* K2Li3GaO4 in P21/c, +1.6% biaxial strain in the (001) plane: PBE calculated energy band gap 3.34 eV
* BaSr2Hf3O9 in P-3m1, on the lattice of BaSr2Ti3O9: PBEsol effective mass of electrons 0.41 m₀
* orthorhombic ZrNbN2 in Pmm2, with the lattice vectors of TaNbN2: WC electronic density of states near the Fermi level (within about 0.2 eV) 0.467 states/eV per atom, average Fermi velocity 3.697 10⁵ m/s
* Pt3TeSe5 in P31m, +3% uniaxial strain along [11-20]: rev-vdW-DF2 V/N 21.5 Å³/atom
* Sr2HfZrO6 in Fm-3m, at 3 GPa: LAK (remark: doubtful) direction-averaged hole mass mh (harmonic mean) 1.275 m₀
* Ag4VOsO6 in C2: PBE+U V/N 14.1 Å³/atom
* tetragonal CZTS (Cu2ZnSnS4) in I-42m, +2.4% biaxial strain parallel to (100): PBE (remark: doubtful) εzz (z normal to the (100) plane) -2.999 %
* orthorhombic Zr2O3Te in Pmm2: HSE06@PBE calculated smallest valence-to-conduction band gap at the same k-point 1.477 eV
* trigonal Ag2MnN2 in P-3m1: HSE06 magnetic moment per atom 0.48 μB/atom
* hexagonal boron arsenide (BAs) in P63/mmc: rev-vdW-DF2 V/N 18.4 Å³/atom; vs experiment: BAs (F-43m): volume 13.63 Å³/atom (diffraction)
* zinc metasilicate ilmenite, pressurized to 4.5 GPa: LDA V/N 8.6 Å³/atom; vs experiment: ZnSiO3 (C2/c) at ambient pressure: volume 11.05 Å³/atom (diffraction)
* orthorhombic ordered Mg0.5Zn0.5F2 in Cmmm: SevenNet-0 (machine-learned potential) bulk elastic modulus 93 GPa
* CoAs2 in Pnnm: r2SCAN electronic density of states near the Fermi level (within about 0.2 eV) 0.271 states/eV per atom
* tetragonal ZnAl7 in P4/mmm: optB86b-vdW V/N 16.3 Å³/atom
* tetragonal CrAu4 in I4/m, -1% [100] uniaxial strain: PBE electronic density of states near the Fermi level (within about 0.2 eV) 0.493 states/eV per atom, spin polarisation near the Fermi level 27.92 %, maximum atom-resolved spin moment 3.561 μB, total energy per atom referenced to zero strain 0.388 meV/atom, longitudinal stress in uniaxial tension (+) or compression (−) -0.667 GPa; vs experiment: unstrained CrAu4 (Au4X structure, I4/m): ordered moment 3.2 μB (for Cr, literature magnetic measurement)
* trigonal ordered MgSe0.75Te0.25 in P3m1: PBE effective mass of electrons 0.20 m₀